Calculated properties

As measured, CuInSe2 (I-42d) has a volume of 24.30 Å³/atom (293 K, diffraction).
Q: What does r2SCAN give for alpha-copper indium selenide?
A: The average volume per atom is 24.6 Å^3/atom.

Task: estimate the r2SCAN's bands fitted to HSE06's (with spin-orbit coupling) result for NaInBiSb₃ (space group Pnma) (temperature: 600, bands: hse06, doping: 19).
Answer: HSE06+SOC band gap of the bands used (negative for band overlap) 0.39 eV

Task: estimate the r2SCAN result for Pr₂₃Ir₇Tl₄ (space group P6₃mc).
Answer: average volume per atom 29.8 Å^3/atom

Task: estimate the r2SCAN result for Ga2Si2O7 (space group C2/c).
Answer: B0 129 GPa

Q: What does HSE06 give for LiMg₆CoTa₄O₁₈ (space group P3)?
A: The calculated smallest valence-to-conduction band separation at the same k-point is 4.16 eV and the calculated band gap in the presence of spin-orbit coupling is 4.09 eV.

Task: estimate the PBEsol result for Mg₂RhAg (space group Fm3̄m) (wavelength: 633, thickness: 10).
Answer: yellowness (b*) 6, metric chroma (C*) 10, fraction of incident solar radiation absorbed by a flat surface 31 %, visible light transmission (VLT) at 10 nm film thickness 41 %, width of the hyperbolic energy window 0.00 eV and absolute reflectance anisotropy between polarizations at 633 nm 0 points

Q: What does r2SCAN+rVV10, for the best-conducting or the mean polarisation give for NaInBi (space group P4/nmm) (remark: above a zero of ε1 at 1.16 eV that is too damped to count)?
A: The lowest plasmon energy ħω_p (highest-conductivity or averaged polarization) is 10.62 eV.

Q: What does r2SCAN+rVV10 give for Bi₂Po₃ (space group R3̄m)?
A: The calculated energy gap is 0.00 eV.

Q: What does r2SCAN+rVV10 give for Ba₄P₆N₁₂S (space group I4̄3m)?
A: The calculated density is 4.27 g/cm³, the decomposition energy ΔEd (compound minus competing phases) is 124 meV atom⁻¹ and the cohesive energy per atom is 5.06 eV atom⁻¹.

Q: What does r2SCAN give for NbBe₂C₂ (space group P3̄m1)?
A: The B0 is 252 GPa.

Q: What does strained cells' levels (r2SCAN, without spin-orbit coupling) give for TlSe-type thallium indium sulfide (temperature: 600, bands: hse06, carriers: holes, doping: 19)?
A: The valence-band deformation potential is 4.0 eV.

Q: What does Boltzmann equation in PET-MAD, on a structure that the potential relaxed and DFT didn't give for K₂Ba₇(O₂)₈ (space group P1̄) (temperature: 300)?
A: The mode-averaged relative phonon linewidth ⟨Γ/ω⟩ (MLFF + BTE, 300 K) is 16.87 %.

Q: What does r2SCAN give for Tl₂Pd₅Se₆ (space group P4₂/mnm)?
A: The magnetic moment is 0.00 μ_B/atom.

In experiments on Al2TiO5 (Cmcm), the density is 3.68 g/cm³.
Q: What does r2SCAN give for tialite (dialuminium titanium pentaoxide)?
A: The calculated density is 3.72 g/cm³, the decomposition energy ΔEd (compound minus competing phases) is 23 meV atom⁻¹ and the cohesive energy per atom is 6.55 eV atom⁻¹.

Task: estimate the AMSET without the carriers' screening of phonons (r2SCAN's bands fitted to HSE06's, with spin-orbit coupling) result for Se2S (space group P21/c) (temperature: 900, bands: hse06, carriers: electrons, doping: 19).
Answer: thermoelectric power from AMSET for 10¹⁹ electrons/cm³ at 900 K -589 μV K⁻¹, AMSET power factor at 900 K and optimal electron doping 10.5 μW/(cm K²), maximum n-type power factor along the best axis at 900 K (AMSET) 28.8 μW/(cm K²), AMSET peak σS² along the most favourable axis divided by σS² along the least favourable axis at equal n-type doping and 900 K 31.2 and peak dimensionless figure of merit for electron carriers at 900 K with an assumed phonon thermal conductivity κph 0.67

Task: estimate the r2SCAN result for the (201) Pd₃CuH₄ surface (space group Pbam).
Answer: surface formation energy 0.59 J/m^2